Computed values

formula & space group & case & theory & remark & result & experimental value \\
\hline
Nb3Au & Pm-3n & - & vdW-DF3-opt2 & - & magnetization M 0.0 μ_B/atom & - \\
hexagonal TiB2 & - & - & vdW-DF-cx & - & heat of formation -1.1 eV/atom & formation enthalpy -323.9 kJ/mol \\
zhangpeishanite (BaClF) & - & - & AM05 & - & effective isotropic shear modulus μ 19.0 GPa; isotropic modulus of elasticity E 49.6 GPa; isotropic transverse contraction ratio 0.306; second-order elastic constant C11 70.9 GPa; second-order elastic constant C12 23.4 GPa; second-order elastic constant C13 33.8 GPa & C11 71.9 GPa (sound velocities), C12 28.2 GPa (sound velocities), C13 31.9 GPa (sound velocities) \\
CeB6 & Pm-3m & - & DFT (LDA) & - & average volume per atom 10 Å^3/atom & volume 10.16 Å³/atom (338 K, diffraction) \\
KGaSnSe4 & I222 & - & BEEF-vdW & - & heat of formation -0.7 eV/atom & - \\
NaLuS2 & R-3m & structure relaxed at the r²SCAN level & G0W0 from PBE & - & calculated E_gap 3.7 eV & - \\
tetragonal CeC2 & I4/mmm & - & r²SCAN-L & in its own antiferromagnetic order & magnetization M 0.0 μ_B/atom & - \\
HgIn2Te4 & I-42m & on the r2SCAN+rVV10 structure & PBEsol-1/2 & - & calculated E_g (direct) 1.26 eV & band gap 0.9 eV (defect stannite, single crystal, 300 K, direct, E perpendicular to c, electroreflectance) \\